Simulation summary

| Crystal | Space group | System | Functional | Remark | Result | measured |
|---|---|---|---|---|---|---|
| ScInN2 | P-4m2, #115 | +1% biaxial strain in the (001) plane, other dimensions held | optB88-vdW | - | directionally averaged hole effective mass (harmonic mean) 1.135 m_0 | - |
| GeSiC2 | P-4m2 | +1% uniaxial strain along [001] | vdW-DF-cx | - | directionally averaged hole effective mass (harmonic mean) 0.405 m_0; strain energy per atom 0.967 meV per atom; uniaxial stress (tension positive) 2.790 GPa | - |
| Li2CN2 | I4/mmm, #139 | +1% uniaxial strain along [001] | GGA-PBEsol | - | directionally averaged hole effective mass (harmonic mean) 1.109 m_0; Voigt–Reuss–Hill shear modulus 16.76 GPa; Hill Young's modulus EH 45.32 GPa; elastic modulus C11 62.63 GPa; elastic modulus C12 31.02 GPa | - |
| Al2PSb | P-4m2, #115 | at 1 GPa | GGA-PBE | - | directionally averaged hole effective mass (harmonic mean) 0.239 m_0 | - |
| rutile SnO2 | P4_2/mnm, #136 | -2.4% biaxial strain in the (001) plane | GGA-PBEsol | - | directionally averaged hole effective mass (harmonic mean) 1.370 m_0; Voigt–Reuss–Hill shear modulus 85.63 GPa; Hill Young's modulus EH 227.4 GPa; elastic modulus C11 254.3 GPa; elastic modulus C12 206.0 GPa | unstrained SnO2 (P42/mnm): shear modulus 101.7 GPa, Young's modulus 263 GPa (298 K), C12 177.2 GPa (single crystal); unstrained SnO2 (cassiterite (rutile structure), P42/mnm): C11 261.7 GPa (298 K) |
| MgGeN2 | R-3m | +3% biaxial strain in the (0001) plane | GGA-PBE | - | directionally averaged hole effective mass (harmonic mean) 0.524 m_0 | - |
| LiScS2 | R-3m, #166 | at 8 GPa | DFT-LDA | - | directionally averaged hole effective mass (harmonic mean) 0.629 m_0 | - |
| wurtzite AlN | P63mc | +2% biaxial strain in the (0001) plane | DFT-LDA | - | directionally averaged hole effective mass (harmonic mean) 0.658 m_0; strain energy per atom 11.31 meV per atom; half-trace of the in-plane stress tensor (compression negative) 8.629 GPa | - |
| K2CaF4 | I4/mmm, #139 | - | DFT-LDA | doubtful | directionally averaged hole effective mass (harmonic mean) 3.402 m_0 | - |
| O3-type NaCoO2 | - | +1% biaxial strain in the (0001) plane | DFT-LDA | doubtful | directionally averaged hole effective mass (harmonic mean) 4.693 m_0 | - |
| B2NP | P3m1, #156 | +0.75% biaxial strain in the (0001) plane | GGA-PBE | - | directionally averaged hole effective mass (harmonic mean) 0.331 m_0; strain energy per atom 1.336 meV per atom; half-trace of the in-plane stress tensor (compression negative) 3.827 GPa | - |
| zinc-blende InP | F-43m | - | r2SCAN+SOC | - | directionally averaged hole effective mass (harmonic mean) 0.168 m_0 | hole mass 0.56 m_e (300 K) |